rhombohedral LaBiRu2O6 (space group R3, #146) by GGA-PBEsol (remark: doubtful: the average over energy may be far from the value at the Fermi level itself, and can even change the other way) → density of states within about 0.4 eV of the Fermi level 0.709 states/eV per atom
trigonal HfTa5C6 (space group P-3m1, #164) by HSE → density of states within about 0.4 eV of the Fermi level 0.253 states/eV per atom
orthorhombic YCd3 (space group Immm, #71) by r²SCAN → density of states within about 0.4 eV of the Fermi level 0.306 states/eV per atom
tetragonal ordered IrIn0.5Ga0.5 (space group P4/mmm, #123) by vdW-DF3-opt1 → density of states within about 0.4 eV of the Fermi level 0.337 states/eV per atom
hexagonal RhCo7 (space group P-6m2, #187), Ni_Co defect (site 2 of 3), 1 in 21 by r²SCAN → density of states within about 0.4 eV of the Fermi level 0.827 states/eV per atom, spin polarisation near the Fermi level -63.45 %, net spin moment of the cell 39.58 μB, largest spin moment on one atom 1.949 μB
rhombohedral Pd5Sn (space group R32, #155), neutral V_Sn defect, 24-atom cell by GGA-PBEsol → density of states within about 0.4 eV of the Fermi level 1.170 states/eV per atom
hexagonal Nb4C2SiGe (space group P-6m2, #187), N_C defect, 1 in 8 by r²SCAN → density of states within about 0.4 eV of the Fermi level 0.367 states/eV per atom
rhombohedral Sn3TiTe8 (space group R-3m, #166) by HSE06+D3(BJ) → density of states within about 0.4 eV of the Fermi level 0.434 states/eV per atom
CoNi2Sn4 (space group R-3m), Fe substituting for Ni, 1 in 8 by r²SCAN → density of states within about 0.4 eV of the Fermi level 0.477 states/eV per atom, spin polarisation near the Fermi level -29.59 %, largest spin moment on one atom 2.388 μB
hexagonal CaCo3B2 (space group P6/mmm, #191), neutral V_B defect, 36-atom cell by r²SCAN+rVV10 → density of states within about 0.4 eV of the Fermi level 0.493 states/eV per atom
B8 AlAs, Sn_Al defect, 1 in 18 by HSE → density of states within about 0.4 eV of the Fermi level 0.124 states/eV per atom
tetragonal MgRu2Ge2 (space group I4/mmm, #139), Pb_Mg defect, 1 in 5 by r²SCAN+rVV10 → density of states within about 0.4 eV of the Fermi level 0.368 states/eV per atom
Mg2Pt3Ga2 (space group R-3m), neutral Ga interstitial, 28-atom cell by r²SCAN+rVV10+SOC → density of states within about 0.4 eV of the Fermi level 0.203 states/eV per atom
trigonal Sn3Ge2S2Se8 (space group P-3m1, #164) by HSE06+D3(BJ) → density of states within about 0.4 eV of the Fermi level 0.049 states/eV per atom
L12 AuCu3 (space group Pm-3m, #221) by r²SCAN+rVV10 → density of states within about 0.4 eV of the Fermi level 0.284 states/eV per atom
Sc8SnBi3 (space group I4mm) by GAM → density of states within about 0.4 eV of the Fermi level 0.893 states/eV per atom
orthorhombic Pt3Ge2 (space group Cmcm, #63) by r²SCAN → density of states within about 0.4 eV of the Fermi level 0.366 states/eV per atom
tetragonal Nb14WFe (space group P4/mmm, #123) by r²SCAN → density of states within about 0.4 eV of the Fermi level 1.112 states/eV per atom
tetragonal Ca2HfPt4Ga3 (space group P-4m2, #115), neutral Hf_Pt defect (site 1 of 3), 30-atom cell by GGA-PBEsol → density of states within about 0.4 eV of the Fermi level 0.549 states/eV per atom
rhombohedral Ir3S8 (space group R-3, #148), N_S defect (3-fold site), 1 in 24 by MS-B86bl → density of states within about 0.4 eV of the Fermi level 0.211 states/eV per atom
tetragonal Sr5Pt2Sn (space group I4/mcm, #140), Ca_Sr defect (3-fold site), 10% Ca by AM05 → density of states within about 0.4 eV of the Fermi level 0.541 states/eV per atom
Sr2CaAu2 (space group P4/mbm), Sc substituting for Ca, 1 in 6 by HSE → density of states within about 0.4 eV of the Fermi level 0.526 states/eV per atom
rhombohedral InGa4P2Sb3 (space group R3m, #160), neutral P_i defect, 30-atom cell by HISS → density of states within about 0.4 eV of the Fermi level 0.095 states/eV per atom
VHf2TaC4 (space group R-3m), neutral N interstitial, 32-atom cell by HSE → density of states within about 0.4 eV of the Fermi level 0.238 states/eV per atom
hexagonal HfPdNiAl (space group P6_3mc, #186), Au_Ni defect, 1 in 8 by r²SCAN → density of states within about 0.4 eV of the Fermi level 0.474 states/eV per atom
rhombohedral Co3Sn4 (space group R-3m, #166) by r²SCAN-L → density of states within about 0.4 eV of the Fermi level 0.890 states/eV per atom
rhombohedral Ti6NbMoC4 (space group R3m, #160), Pb_Ti defect (site 1 of 2), 1 in 12 by r²SCAN+SOC → density of states within about 0.4 eV of the Fermi level 0.643 states/eV per atom
rhombohedral GdNiO3 (space group R-3c, #167), N_O defect, 8.33% N by HSE (remark: doubtful: the cells may differ in a second way, such as a distortion that only some of them made, so their differences needn't come from the stated change) → density of states within about 0.4 eV of the Fermi level 0.069 states/eV per atom
VMoO5 (space group P4/n) by vdW-DF-cx → density of states within about 0.4 eV of the Fermi level 0.292 states/eV per atom, spin polarisation near the Fermi level 10.38 %, largest spin moment on one atom 0.222 μB; vs experiment: ordered moment = 0.41 μB (for V, 2 K, neutron powder diffraction)
trigonal Ca3AuSn3Ge2 (space group P31m, #157) by HSE → density of states within about 0.4 eV of the Fermi level 0.335 states/eV per atom
orthorhombic NbTi5Si6 (space group Immm, #71) by HSE12 → density of states within about 0.4 eV of the Fermi level 0.365 states/eV per atom
tetragonal Y2Pt2Pd4B (space group I4/mmm, #139), Ti_Y defect, 12.5% Ti by HSE → density of states within about 0.4 eV of the Fermi level 0.366 states/eV per atom